{"compound": "Mg₅O₄(OH)₂", "space_group": "R3̄m, No. 166", "method": "r2SCAN+rVV10", "atomic volume [Å3/atom]": 9}
{"compound": "ordered Cd₀.₅Zn₀.₅SiP₂", "space_group": "I4̄, No. 82", "method": "DFT-r2SCAN", "atomic volume [Å3/atom]": 20}
{"compound": "AgMnF₄", "space_group": "P2₁/c, No. 14", "method": "DFT-r2SCAN", "atomic volume [Å3/atom]": 13}
{"compound": "AgAl₃As₂Te₂", "space_group": "P4̄m2, No. 115", "method": "DFT-HSE06", "atomic volume [Å3/atom]": 27}
{"compound": "ThNCl", "space_group": "P4/nmm, No. 129", "method": "r2SCAN+rVV10", "atomic volume [Å3/atom]": 19}
{"compound": "Zn₈Al₁₅BO₃₂", "space_group": "R3̄m, No. 166", "method": "r2SCANh", "atomic volume [Å3/atom]": 9}
{"compound": "Al35SbAs36", "space_group": "P-3m1", "method": "DFT-r2SCAN", "atomic volume [Å3/atom]": 18}
{"compound": "α-Al₄SiC₄", "lab value": "volume 11.20 Å³/atom (298 K, diffraction)", "method": "r2SCAN+rVV10", "atomic volume [Å3/atom]": 11}
{"compound": "BaTi₃Nb₄O₁₇", "space_group": "Cmcm, No. 63", "method": "DFT-r2SCAN", "atomic volume [Å3/atom]": 13}
{"compound": "Ta3GaC2", "space_group": "P63/mmc", "method": "DFT-r2SCAN", "atomic volume [Å3/atom]": 13}
{"compound": "DyIrIn", "space_group": "P6̄2m, No. 189", "method": "DFT-r2SCAN", "atomic volume [Å3/atom]": 21}
{"compound": "RuIr", "space_group": "P-6m2", "method": "DFT-r2SCAN", "atomic volume [Å3/atom]": 14}
{"compound": "Ca₄Ag₃In", "space_group": "Pmm2, No. 25", "method": "DFT-r2SCAN", "atomic volume [Å3/atom]": 28}
{"compound": "ordered K₀.₅Li₀.₅F", "space_group": "P4/nmm, No. 129", "method": "DFT-r2SCAN", "atomic volume [Å3/atom]": 13}
{"compound": "La₃YSc₄O₁₂", "space_group": "Pm, No. 6", "method": "DFT-HSE06", "atomic volume [Å3/atom]": 13}
{"compound": "ordered GeTe₀.₅Se₀.₅", "space_group": "R3̄m, No. 166", "method": "r2SCANh", "atomic volume [Å3/atom]": 24}
{"compound": "Ni2V4O9", "space_group": "P-1", "method": "DFT-HSE06", "atomic volume [Å3/atom]": 10}
{"compound": "La₃BiSe₆", "space_group": "Pnnm, No. 58", "method": "r2SCANh", "atomic volume [Å3/atom]": 28}
{"compound": "Li₅GaGe₂O₈", "space_group": "P2₁, No. 4", "method": "DFT-r2SCAN", "atomic volume [Å3/atom]": 11}
{"compound": "CaAgBi", "space_group": "P6₃/mmc, No. 194", "method": "DFT-r2SCAN", "atomic volume [Å3/atom]": 27}
{"compound": "PrIrAl₄Si₂", "space_group": "P4/mmm, No. 123", "method": "DFT-r2SCAN", "atomic volume [Å3/atom]": 18}
{"compound": "SrLa₅Te₈", "space_group": "I4̄, No. 82", "method": "r2SCAN+rVV10", "atomic volume [Å3/atom]": 33}
{"compound": "LiPr₂Zn₁₆", "space_group": "R3m, No. 160", "method": "DFT-r2SCAN", "atomic volume [Å3/atom]": 16}
{"compound": "Co₂PdTe₆", "space_group": "P3̄1m, No. 162", "method": "r2SCAN+rVV10", "atomic volume [Å3/atom]": 23}